DFT results

formula	symmetry	case	functional	volume [Å³ per atom]	experiment
Sr3Ta2TiO9	P-3m1	-1.6% uniaxial strain along [11-20]	mBEEF	12.7	-
AlB2-type TiB₂	P6/mmm, No. 191	-	LDA	8.2	volume 8.55 Å³/atom (diffraction)